First-principles data

1. cotunnite (plumbous chloride): revPBE+D3 cell volume per atom 26 Å^3/atom [experiment: volume 25.91 Å³/atom (diffraction)]
2. goslarite (ZnSO4·7H2O): HSE06+D3 bulk modulus B0 29 GPa
3. rock-salt RbI (Fm-3m): LDA rigidity modulus μ of the isotropic aggregate 6.27 GPa, Young's modulus (isotropic average) 16.5 GPa, Poisson's ratio of a randomly oriented polycrystal 0.313, c11 37.7 GPa, c12 3.2 GPa, c13 3.2 GPa [experiment: shear modulus 5.03 GPa, Young's modulus 13.04 GPa (NaCl structure, polycrystal, 298 K, Voigt-Reuss-Hill average of single-crystal constants, from single-crystal elastic constants), Poisson's ratio 0.303 (isotropic average of measured elastic constants), C11 26.5 GPa (cubic, single crystal, 260 K), C12 3.4 GPa]
4. andradite garnet Ca3Fe2Si3O12: vdW-DF-cx bulk modulus B0 146 GPa [experiment: bulk modulus 157 GPa (andradite, garnet, single crystal, 298 K, adiabatic, 96 mol% andradite)]
5. potassium fluoride (Fm-3m, No. 225), on the r2SCAN structure: r2SCANh computed min. direct gap 7.90 eV [experiment: band gap 11.0 eV (NaCl structure, approximate value)]
6. Nd10OSe14 (I41/acd, No. 142): vdW-DF3-opt2 formation energy per atom -2.1 eV per atom
7. CaMgSi (Pnma): rVV10 length of lattice vector a 7.454 Å, b-axis length 4.424 Å, lattice parameter c 8.295 Å [experiment: a = 7.441, b = 4.41, c = 8.292 Å (100 K, diffraction, on the paper's own axes)]
8. orthorhombic tungsten(IV) telluride: r2SCAN+D4 (remark: the same as without the splitting, since it is a metal in r²SCAN+D4) highest zone-centre mode frequency (LO/TO splitting included) 240 cm⁻¹
9. scheelite-type calcium molybdenum oxide: LAK formation energy per atom -2.8 eV per atom [experiment: formation enthalpy -1546 kJ/mol (tetragonal, 298 K)]
10. cadmoselite (cadmium(II) selenide): HSE rigidity modulus μ of the isotropic aggregate 16.2 GPa, Young's modulus (isotropic average) 43.9 GPa, Poisson's ratio of a randomly oriented polycrystal 0.354, c11 73.1 GPa, c12 41.7 GPa, c13 35.0 GPa [experiment: shear modulus 15 GPa (polycrystal, 298 K), Young's modulus 42 GPa, Poisson's ratio 0.37, C11 70.46 GPa (hexagonal, single crystal, 298 K), C12 46.1 GPa (wurtzite), C13 39.3 GPa (at room temperature, on a single crystal)]
11. CsInTe2 (C2/c, No. 15): r2SCANh computed energy band gap 2.4 eV [experiment: CsInTe2 (I4/mcm): band gap 2.16 eV]
12. tantalum(V) chloride (C2/m, No. 12): revTPSS (remark: it relaxed far from the starting structure) formation energy per atom -1.4 eV per atom [experiment: formation enthalpy -859 kJ/mol (monoclinic, 298 K)]
13. B2 ZrRu (Pm-3m): rev-vdW-DF2 net spin moment 0.0 μB per atom
14. spinel zinc cobaltite, on the r2SCAN+U structure: r2SCAN0 computed min. direct gap 5.46 eV [experiment: ZnCo2O4 (Fd-3m): optical gap 2.26 eV (film, optical transmission)]
15. pseudobrookite-type magnesium dititanate: revTPSS c33 255 GPa, c44 78.5 GPa, c66 50.6 GPa
16. alpha-cuprous thiocyanate: r2SCAN-L computed energy band gap 2.5 eV [experiment: CuSCN (phase not stated): band gap 3.5 eV]